Calculated properties

tetragonal strontium metatantalate (SrTa2O6) (P4/mmm, tetragonal), under biaxial strain of -1% in the (001) plane / HSE / length of lattice vector a: 3.890 Å / length of lattice vector c: 8.003 Å / mass density: 7.481 g cm⁻³ / mean nearest-neighbour (NN) spacing: 2.038 Å / shortest Ta nearest-neighbour distance: 1.907 Å / longest Ta bond length in the first coordination shell: 2.095 Å
HfZrFe7 (Cm) / GGA-PBEsol / length of lattice vector a: 4.758 Å / cell length b: 8.244 Å / length of lattice vector c: 6.196 Å / mass density: 9.339 g cm⁻³ / mean nearest-neighbour (NN) spacing: 2.493 Å / conventional-cell β: 104.8 deg
orthorhombic HoSCl (Pmmn, orthorhombic), at 2 GPa / rev-vdW-DF2 / length of lattice vector a: 3.980 Å / cell length b: 5.267 Å / length of lattice vector c: 7.032 Å / mass density: 5.238 g cm⁻³ / mean nearest-neighbour (NN) spacing: 2.651 Å / shortest S nearest-neighbour distance: 2.679 Å
orthorhombic PuCo2Si2 (Fmmm, orthorhombic), +0.75% uniaxial deformation along [100] / GGA-PBEsol / length of lattice vector a: 5.428 Å / cell length b: 5.396 Å / length of lattice vector c: 9.715 Å / mass density: 9.759 g cm⁻³ / mean nearest-neighbour (NN) spacing: 2.398 Å / shortest Si nearest-neighbour distance: 2.256 Å
tetragonal Ge2TeSe (P4/mmm, tetragonal), -0.5% uniaxial deformation along [110] / r2SCAN+rVV10 / length of lattice vector a: 4.077 Å / length of lattice vector c: 5.782 Å / mass density: 6.080 g cm⁻³ / mean nearest-neighbour (NN) spacing: 2.876 Å / shortest Te nearest-neighbour distance: 2.876 Å / longest Te bond length in the first coordination shell: 2.891 Å
β-TiIr (Pm-3m, cubic), at 4 GPa / r²SCAN / length of lattice vector a: 3.090 Å / mass density: 13.51 g cm⁻³ / mean nearest-neighbour (NN) spacing: 2.676 Å / shortest Ir nearest-neighbour distance: 2.676 Å / longest Ir bond length in the first coordination shell: 2.676 Å / relative change in volume ΔV/V0: -1.640 %
Ti3Ru2Fe (P4/mmm), at 12 GPa / GGA-PBEsol / length of lattice vector a: 2.960 Å / length of lattice vector c: 8.861 Å / mass density: 8.589 g cm⁻³ / mean nearest-neighbour (NN) spacing: 2.552 Å
orthorhombic Al5N3PAs (Imm2, orthorhombic), under biaxial strain of -0.5% in the (010) plane / r²SCAN / length of lattice vector a: 3.454 Å / cell length b: 3.481 Å / length of lattice vector c: 23.22 Å / mass density: 3.365 g cm⁻³ / mean nearest-neighbour (NN) spacing: 2.060 Å / shortest As nearest-neighbour distance: 2.337 Å
CuBi (Pmma), -2% biaxial strain in the (001) plane / r2SCAN+D3(BJ) / length of lattice vector a: 5.010 Å / cell length b: 4.122 Å / length of lattice vector c: 8.079 Å / mass density: 10.85 g cm⁻³ / mean nearest-neighbour (NN) spacing: 2.624 Å / shortest Cu nearest-neighbour distance: 2.492 Å [lab value: CuBi (orthorhombic, Co2InTb type, Pmma): a = 5.189, b = 4.231, c = 7.867 Å (100 K, Pmma setting, synchrotron powder XRD, on the paper's own axes)]
tetragonal Ba2GaO3Br (P4/nmm, tetragonal) / HSE / length of lattice vector a: 4.019 Å / length of lattice vector c: 16.79 Å / mass density: 5.785 g cm⁻³ / mean nearest-neighbour (NN) spacing: 2.350 Å / shortest Ba nearest-neighbour distance: 2.696 Å / longest Ba bond length in the first coordination shell: 2.854 Å
tetragonal YNbO4 (I41/a), +2% biaxial strain in the (001) plane / r²SCAN / length of lattice vector a: 5.303 Å / length of lattice vector c: 10.85 Å / mass density: 5.354 g cm⁻³ / mean nearest-neighbour (NN) spacing: 1.962 Å / shortest O nearest-neighbour distance: 1.881 Å / longest O bond length in the first coordination shell: 1.881 Å [lab value: unstrained YNbO4 (fergusonite, tetragonal, I41/a): density 5.7 g/cm³ (natural mineral); unstrained YNbO4 (fergusonite-(Y), scheelite type, I41/a): a = 5.16, c = 10.89 Å]
trigonal Hf2ZrSn2Se10 (P-3m1, trigonal) / r2SCAN+D3(BJ) / length of lattice vector a: 3.784 Å / length of lattice vector c: 31.06 Å / mass density: 6.359 g cm⁻³ / mean nearest-neighbour (NN) spacing: 2.686 Å
tetragonal Ba3Bi2O7 (I4/mmm, tetragonal), under biaxial strain of +2% in the (001) plane / r²SCAN / length of lattice vector a: 4.466 Å / length of lattice vector c: 21.90 Å / mass density: 7.161 g cm⁻³ / mean nearest-neighbour (NN) spacing: 2.334 Å / shortest Ba nearest-neighbour distance: 2.515 Å / longest Ba bond length in the first coordination shell: 3.158 Å
hexagonal SrHOCl (P6_3mc, hexagonal), under biaxial strain of +2.25% in the (11-20) plane / HSE / length of lattice vector a: 4.215 Å / length of lattice vector c: 10.26 Å / mass density: 3.005 g cm⁻³ / mean nearest-neighbour (NN) spacing: 1.831 Å / shortest H nearest-neighbour distance: 0.966 Å / longest H bond length in the first coordination shell: 0.966 Å
hexagonal niobium disulphide (NbS2) (P-6m2, hexagonal), at 4 GPa / r2SCAN+D3(BJ) / length of lattice vector a: 3.285 Å / length of lattice vector c: 6.187 Å / mass density: 4.510 g cm⁻³ / mean nearest-neighbour (NN) spacing: 2.451 Å / shortest S nearest-neighbour distance: 2.451 Å / longest S bond length in the first coordination shell: 2.451 Å [lab value: NbS2 (P-6m2): a = 3.29 Å (film, 1 layer, 30 K, LEED); NbS2 (rhombohedral, R3m) at ambient pressure: density 4.4 g/cm³ (298 K)]
monoclinic Y4CoIrPd (P2/m, monoclinic) / r²SCAN / length of lattice vector a: 8.307 Å / cell length b: 4.794 Å / length of lattice vector c: 8.307 Å / mass density: 7.595 g cm⁻³ / mean nearest-neighbour (NN) spacing: 2.904 Å / conventional-cell β: 109.5 deg